DFT results

ordered Sn₀.₂₅Si₀.₇₅O₂ (No. 10) by rev-vdW-DF2 → harmonic average of the effective mass of holes over crystal directions 1.407 m0
bcc iron (No. 229) by DFT (PBE) → bulk elastic modulus 191 GPa; vs experiment: bulk modulus 169.8 GPa (293 K, soft)
Y₃BiO₄Se₂ (No. 38), +0.5% isotropic strain within the (010) plane by r2SCAN meta-GGA → a-axis lattice constant 5.452 Å, length of lattice vector b 5.414 Å, cell length c 12.17 Å, ρ 6.452 g/cm^3, mean NN distance 2.437 Å, shortest Y nearest-neighbour distance 2.228 Å
2H-silicon carbide (No. 186), +0.75% isotropic strain within the (0001) plane by CHGNet 0.3.0 (machine-learned potential) → ΔE vs. the undeformed cell 1.204 meV per atom, mean in-plane stress σ∥ (positive = tensile) 2.307 GPa
Ir₂Cu intermetallic (No. 123) by r2SCAN meta-GGA (remark: doubtful: it includes the strain energy of another functional's geometry) → formation energy 0.86 eV/atom
Hf2Sn2TeS3Se4, sheet, -1% biaxial strain in its plane by DFT (PBEsol) → ΔE vs. the undeformed cell 1.935 meV per atom, average in-plane stress σ2D (+ tensile, − compressive) -0.787 N/m
beta-sodium thioantimonate, applied [001]–[110] shear of +6.75% by HSE06@PBE → calculated minimum direct band gap 2.956 eV
MgCdS2 (R3m) by DFT (PBE) → atomic volume 24.4 A^3/atom
MgGeN2 (R3m) by revPBE+D3(BJ) → formation energy -0.53 eV/atom
WReS₂Se₂ (No. 187) by r2SCAN+rVV10 → N(E) within ~0.2 eV of EF 0.306 states/eV per atom, spin polarisation near the Fermi level 62.20 %, largest local magnetic moment (spin contribution) 0.723 μ_B
CsCl-type CsAu (Pm-3m), at 4 GPa by PBE+D3(BJ) → atomic volume 30.2 A^3/atom; vs experiment: CsAu (Pm-3m) at ambient pressure: volume 38.71 Å³/atom (diffraction)
FeCoNi₂B₂ (iron cobalt nickel boride) (No. 42) by DFT (PBE) → total magnetic moment per atom 0.53 μB/atom
orthorhombic perovskite barium titanate, +2.4% isotropic strain within the (001) plane by DFT (PBE) → ΔE vs. the undeformed cell 13.12 meV per atom, mean in-plane stress σ∥ (positive = tensile) 6.470 GPa
Mg₃SSeTe (No. 156) by revPBE (remark: doubtful: it includes the strain energy of another functional's geometry) → formation energy -1.12 eV/atom
tetragonal WSi2 (I4/mmm), -2.25% biaxial strain in the (100) plane by PET-OMat-S (machine-learned potential) → ΔE vs. the undeformed cell 20.60 meV per atom, mean in-plane stress σ∥ (positive = tensile) -11.24 GPa
Zr₂InS₃ (zirconium indium sulfide) (No. 164), -0.8% isotropic strain within the (101̄0) plane by PET-OMAD-S (machine-learned potential) → atomic volume 20.1 A^3/atom